LDA predicts that ordered In0.5Ga0.5P0.5Sb0.5 (P3m1, no. 156) (under biaxial strain of -2% in the (0001) plane) has a theoretical band-gap energy of 0.00 eV.

PBEsol gives ordered Ba0.75Sr0.25BrI (I4mm, no. 107) a mean atomic volume of 35.9 Å3/atom.

BLYP gives KLiS (P-6m2, no. 187) a theoretical band-gap energy of 2.45 eV.

LDA gives TaCr2 (Fd-3m) (-2% uniaxial strain along [111]) a theoretical band-gap energy of 0.00 eV.

PBEsol gives TaZrCN (Pmm2, no. 25) a Debye characteristic temperature from elastic data of 574.5 K.

r2SCAN predicts that Sc3InS6 (R3, no. 146) has a mean atomic volume of 21.5 Å3/atom.

PBEsol gives MnCo2Al (Fm-3m, no. 225) (under biaxial strain of +0.8% in the (001) plane) a density of states within about 0.2 eV of the Fermi energy of 0.536 states/eV per atom, an average electron speed at the Fermi level of 1.602 10⁵ m/s, a spin polarization P close to the Fermi level of 82.98 %, a largest on-site spin moment of 2.598 Bohr magnetons, an E(ε) − E(0) of 1.207 meV atom⁻¹ and a mean in-plane stress (negative in compression) of 2.127 GPa.

HSE06 gives RaAuSF (P4/nmm, no. 129) a ΔH_f of -1.92 eV/atom.

r²SCAN+D3(BJ) predicts that HfSnSe2Te2 (C2/m, no. 12) has a density of states within about 0.4 eV of the Fermi energy of 0.154 states/eV per atom.

PET-OMat-S (machine-learned potential) gives VPdS2 (R-3m, no. 166) a mean atomic volume of 16.0 Å3/atom.

SevenNet-0 (machine-learned potential) gives ordered Pb2CdSe1.5S1.5 (C2, no. 5) a mean atomic volume of 26.4 Å3/atom.

RS-DDH predicts that vacancy-ordered double perovskite Rb2ZrCl6 has a theoretical band-gap energy of 6.53 eV.

As measured, Sb2Te (P-3m1) has a highest zone-centre phonon of 162 cm⁻¹ (film, Raman at room temperature). rVV10 gives delta-Sb2Te (under biaxial strain of +0.75% in the (10-10) plane) (remark: without LO-TO splitting) a highest optical phonon frequency at Γ of 162 cm⁻¹.

r2SCAN gives CaCd2ZnSe4 (R3m, no. 160) (under 1 GPa pressure) (remark: without LO-TO splitting) a highest optical phonon frequency at Γ of 264 cm⁻¹.

r2SCAN predicts that ordered Rb0.5Na0.5HI2 (I222, no. 23) (remark: without LO-TO splitting) has a highest optical phonon frequency at Γ of 789 cm⁻¹.

PBEsol gives Al5P3NSb (R3m) a mean atomic volume of 19.7 Å3/atom.